Simulation summary

DFT-r2SCAN gives Au₂SbS₂ in C2/m, #12 a B_0 of 24 GPa.
DFT-r2SCAN predicts that HfZr₃O in C2/m, #12 has a volume per atom of 18.9 A^3/atom.
DFT-r2SCAN predicts that the (213̄1) face of Bi₆IrO₁₂ in R3̄, #148 (remark: perhaps lowered by a distortion) has a surface energy σ of 0.43 J/m^2.
r²SCAN+rVV10, for the best-conducting or the mean polarisation gives Ti₂Ge in P6̄2m, #189 (remark: above a zero of ε1 at 0.76 eV that is too damped to count) an E_pl of the lowest plasmon mode (best-conducting or average polarization) of 18.13 eV.
DFT-HSE06 predicts that LiNbO3-type lithium tantalate has a theoretical E_g (direct) of 5.41 eV and a bandgap calculated with spin–orbit coupling (SOC) of 5.26 eV. In experiments on it, the smallest direct gap is 4.9 eV (298 K) and the optical gap is 4.7 eV (near-stoichiometric ferroelectric LiTaO3, UV-visible-NIR absorption).
DFT-PBEsol predicts that Zr2ZnN in P63/mmc has a B_0 of 139 GPa.
DFT-r2SCAN gives Ti2CN in R-3m a r2SCAN resistivity of a square wire of width 8 nm at 300 K of 24.1 micro-ohm cm.
DFT-r2SCAN gives ZnIn2SnP4 in I-4 (temperature: 300) a phonon thermal conductivity κ_ph in the direction where it is highest, from the Boltzmann equation with r2SCAN at 300 K of 41.97 W/(m·K), an isotropic average of the lattice thermal conductivity tensor at 300 K without isotopic disorder (phonon Boltzmann equation, r2SCAN meta-GGA) of 43.48 W/(m·K), a relative weight of four-phonon processes in the scattering of heat-conducting phonons at 300 K (r2SCAN Boltzmann transport) of 20.2 %, a phonon mean free path at 50% cumulative lattice thermal conductivity at 300 K (BTE, r2SCAN) of 497.1 nm, a lattice thermal conductivity κ_a at 300 K from r2SCAN BTE calculations of 41.97 W/(m·K) and a b-axis κ_l at T = 300 K obtained by solving the BTE with the r²SCAN functional of 41.97 W/(m·K).
r²SCAN+rVV10, with independent particles gives chalcopyrite BeSiAs₂ (gap: own, wavelength: 532, pitch: 239, height: 266) a n_film(532 nm) of 3.66 and a 532 nm k value of the film of 0.00.
DFT-r2SCAN gives the (103) face of MgZnSiTe₄ in I4̄, #82 (remark: may be polar) a surface energy σ of 0.41 J/m^2.
HSE06 with spin-orbit coupling where it matters, at 300 K predicts that hexagonal gallium(II) telluride in P6₃/mmc, #194 has a hole density-of-states effective mass (HSE06) of 0.34 mₑ.
HSEsol predicts that TlCl₂ in I4₁/a, #88 has a net spin moment of 0.00 μ_B/atom.
DD-RSH-CAM with spin-orbit coupling gives Y₂ScN₃ in P3̄m1, #164 a theoretical DD-RSH-CAM direct–fundamental gap difference E_g,dir − E_g of 0.62 eV.
Boltzmann equation in the hybrid HSE06 predicts that HfTe₄ in P4/mcc, #124 (temperature: 800) has a mean frequency-normalised phonon linewidth at 800 K from HSE06 Boltzmann transport of 3.52 % and a coherence fraction κ_C/κ_L at 800 K (HSE06, BTE) of 7.20 %.
perturbation theory (r²SCAN) predicts that K₂AuSb in Cmcm, #63 has an ε_inf specified in the AMSET settings of 6.9.
DFT-r2SCAN gives Cu3Al in Pmmn a volume per atom of 12.0 A^3/atom.